With WC, we obtain for BSbO4 (space group #141) a calculated minimum direct band gap of 1.534 eV. Calculations on TaW4 (space group #12) ((001) plane strained biaxially by +1.2%) with DFT-PBEsol yield a d_max from Ta to its first coordination shell of 2.792 Å and a (001) out-of-plane strain of -1.031 %. Calculations on GaAlO3 (space group #9) with r2SCAN+rVV10 (remark: doubtful: it includes the strain energy of another functional's geometry) yield an E_f of -2.65 eV per atom. With PET-OMAD-S+D3(BJ) (machine-learned potential), we obtain for GaAl7N8 (space group #6) a volume per atom of 10.4 Å3/atom. With DFT (LDA), we obtain for HfZrS4 (space group #164) ((0001) plane strained biaxially by -1.6%) a volume per atom of 20.4 Å3/atom. With DFT-PBE, we obtain for Cr5Te8 (space group #164) ((0001) plane strained biaxially by -1%) a unit-cell parameter a of 7.813 Å, a lattice parameter c of 6.245 Å, a density of 6.442 g/cm³, a mean nearest-neighbour (NN) spacing of 2.729 Å, a shortest bond length from Cr to its first coordination sphere of 2.713 Å and a d_max from Cr to its first coordination shell of 3.123 Å. With DFT-PBE, we obtain for B2 LiAu a volume per atom of 15.4 Å3/atom. With vdW-DF2, we obtain for FeCo2Ni4Zn (space group Pmm2) (remark: doubtful: it includes the strain energy of another functional's geometry) an E_f of 0.03 eV per atom. Calculations on Mg3Cd3Zn2S8 (space group C2/m) (at 3 GPa) with DFT-PBE yield a volume per atom of 18.0 Å3/atom. With DFT-PBEsol, we obtain for Cd2Mg2S3Te (space group Pmmm) (at 4 GPa) a N(E) within ~0.2 eV of EF of 0.080 states/eV per atom. Calculations on SiGe (space group #8) with DFT-PBEsol yield a unit-cell parameter a of 14.59 Å, a unit cell dimension b of 3.914 Å, a lattice parameter c of 6.776 Å, a density of 3.904 g/cm³, a mean nearest-neighbour (NN) spacing of 2.388 Å and a lattice parameter β (conventional cell) of 117.6 deg. Calculations on Zr2S3Se (space group P3m1) with PBE0@PBE yield a calculated minimum direct band gap of 2.731 eV. In experiments on unstrained SiO2 (quartz (amethyst), P3121), the size of the birefringence is 0.009 (single crystal). In experiments on unstrained SiO2 (quartz, P3121), the refractive index is 1.553 (at 589.3 nm, 293 K). In experiments on unstrained SiO2 (α-quartz, P3121), the electronic permittivity is 2.4. Calculations on alpha-quartz SiO2 (space group P3221) (+3% uniaxial strain along [0001], other dimensions held) with DFT-PBE yield a softest optical mode frequency at q = 0 (negative if unstable) of 102.0 cm⁻¹, an ε∞ (isotropic average) of 2.384, a long-wavelength refractive index n∞ averaged over polarisation directions of 1.544 and a birefringence n∥ − n⊥ relative to the optic axis of 0.018. With DFT-PBE, we obtain for W3HfS8 (space group #187) (remark: doubtful: it includes the strain energy of another functional's geometry) an E_f of -0.94 eV per atom. In the lab, BAs (F-43m) shows a band gap of 1.82 eV (cubic (zinc blende), single crystal, 300 K, UV-visible absorption). With PW91, we obtain for cubic BAs (space group F-43m) a calculated Eg of 1.21 eV. Calculations on GeHf2O6 (space group #21) with DFT-r2SCAN yield a calculated Eg of 4.89 eV.